Crystal & Symmetry & Method & Volume [Å³/atom] & experimental value \\
\hline
Ni₄Ti & I4/m, No. 87 & HSE06 & 11.3 & - \\
PdRhSc₂ & Immm, No. 71 & PET-MAD-S 1.6 (machine-learned potential) & 17.2 & - \\
Ag₂Sb₂SeS₅ & Cm, No. 8 & PET-OMat-S (machine-learned potential) & 25.6 & - \\
NbTe4 & P4/mcc & HSE06 & 29.4 & volume = 27.67 Å³/atom (diffraction) \\
In2Te & Cmcm & r2SCAN+SOC & 30.7 & - \\
EuLi₂GeS₄ & I4̄2m, No. 121 & PBEsol & 19.7 & - \\
Pd₃Pt₄Fe₂ & C2/m, No. 12 & PBEsol & 14.2 & - \\
Bi₂GaZr₃Hf₃ & P6̄2m, No. 189 & r2SCAN & 22.3 & - \\
Cu₂Pt₂Y & I4/mmm, No. 139 & r2SCAN & 17.2 & - \\
Cd4HgS3Se2 & Imm2 & Stillinger-Weber (force field) & 26.0 & - \\
HgAgCuSiS₄ & I4̄, No. 82 & PET-OMAD-S (machine-learned potential) & 20.1 & - \\
HfSi₂C₃ & Imm2, No. 44 & r2SCAN & 12.0 & - \\
PbSr₂BaO₅ & P4̄2m, No. 111 & MACE-MPA-0 (machine-learned potential) & 20.0 & - \\
GaCuBeSe₃ & Cm, No. 8 & r2SCAN & 20.2 & - \\
Hg2MgCd5Te8 & Pm & r2SCAN & 35.1 & - \\
CaRb₂H₄ & I4/mmm, No. 139 & PBEsol & 20.5 & volume = 21.43 Å³/atom (diffraction) \\